First-principles data

wurtzite magnesium telluride [P63mc], +1.5% biaxial strain parallel to (0001), zero out-of-plane strain | WC | energy relative to the unstrained structure: 3.389 meV/atom | average in-plane stress (tensile positive): 1.174 GPa
RbCdSbBr3Cl3 [P1] | SOGGA | heat of formation: -1.15 eV atom⁻¹
ZnRu2V [P4/mmm], pressurized to 12 GPa | r2SCAN | density of states N(E) averaged over approximately E_F ± 0.2 eV: 0.602 states/eV per atom | average electron speed at the Fermi level: 3.874 10⁵ m/s
TiTaGe [P-62m] | PBEsol+DMFT | long-time d-shell moment in the paramagnet (maximum over sites): 0.161 μ_B | maximum instantaneous local moment of a d shell: 1.617 μ_B | quasiparticle mass enhancement: 1.115
SrRh2P2 [P3221] | HSE12s | calculated smallest direct gap: 0.591 eV
Ti2PdCoZn2In2 [P-4m2] | PBEsol (remark: without LO-TO splitting) | maximum zone-center phonon frequency (no LO-TO splitting): 269 1/cm
Lu2AsTe [R3m] | PBEsol | density of states N(E) averaged over approximately E_F ± 0.2 eV: 0.447 states/eV per atom | average electron speed at the Fermi level: 4.329 10⁵ m/s | G_H: 49.62 GPa | Hill-averaged Young's modulus: 122.9 GPa | elastic stiffness constant C11: 131.6 GPa | elastic stiffness constant C12: 45.67 GPa
Ti4RhCu [P4/mmm] | PET-OMat-S (machine-learned potential) | G_H: 60.40 GPa | Hill-averaged Young's modulus: 157.8 GPa | elastic stiffness constant C11: 219.4 GPa | elastic stiffness constant C12: 88.40 GPa | elastic stiffness constant C13: 114.2 GPa | elastic stiffness constant C33: 158.2 GPa
SrPtAs [P63/mmc] | LDA | density of states N(E) averaged over approximately E_F ± 0.2 eV: 0.679 states/eV per atom
Au2La2SbP [P3m1] | PET-OMat-S (machine-learned potential) | cell volume per atom: 25.1 Å^3/atom
AsTeF [P63mc] | DD-PBE0 | calculated smallest direct gap: 1.737 eV
cubic antiperovskite Ca3GeO [Pm-3m] | HSE06 | calculated smallest direct gap: 0.507 eV; vs expt.: Ca3GeO (Imma): band gap 0.8 eV (powder, diffuse reflectance)
NbRuNiAl [I-4m2] | PBEsol | heat of formation: -0.44 eV atom⁻¹
Heusler SnPd2Lu | SevenNet-l3i5 (machine-learned potential) | cell volume per atom: 19.0 Å^3/atom; vs expt.: volume 18.34 Å³/atom (diffraction)
InCdAsS [R3m] | PBEsol | G_H: 22.22 GPa | Hill-averaged Young's modulus: 59.04 GPa | elastic stiffness constant C11: 93.65 GPa | elastic stiffness constant C12: 42.57 GPa | elastic stiffness constant C13: 36.15 GPa | elastic stiffness constant C33: 98.86 GPa
VMoTa2S8 [Pmm2] | HISS | magnetic moment per atom: 0.21 μB per atom
HgCdSTe [Pmm2], +1.6% (001) biaxial strain | PET-MAD-S 1.6 (machine-learned potential) | cell volume per atom: 30.4 Å^3/atom
delafossite CuScO2 [R-3m], +1.5% biaxial strain parallel to (11-20), zero out-of-plane strain | optB88-vdW | lowest optical phonon frequency at Γ (imaginary shown as negative): 129.8 1/cm
Lu2NO [R-3m] | PBEsol | intrinsic resistivity at 300 K: 11.6 μΩ cm
HgLaO6I [P312] | PBEsol | one-third of the trace of the high-frequency dielectric tensor: 4.472 | n_avg (long-wavelength limit, mean over directions): 2.115 | refractive index difference n_e − n_o: -0.148
Al4Si4TeS3 [Pm] | rVV10 | cell volume per atom: 23.6 Å^3/atom
TaMo3 [Immm], +4.5% shear strain between [010] and [001] | HSE06 | calculated VBM–CBM gap: 0.00 eV
Al3AgAs2Te2 [P-4m2], -1.6% (100) biaxial strain | HSE06 | calculated VBM–CBM gap: 1.40 eV
Al4In2N3As3 [P3m1] | LDA (remark: doubtful: it includes the strain energy of another functional's geometry) | heat of formation: -0.39 eV atom⁻¹